Formula	experiment	Method	Density of states at the Fermi level [states/eV per atom]	Mean Fermi velocity [10⁵ m/s]	Spin polarisation near the Fermi level [%]	Largest spin moment on one atom [μB]
nickel	ordered moment = 0.6 μB (for Ni, reduced to saturation at 0 K)	DFT (PBEsol)	1.766	2.820	-80.56	0.668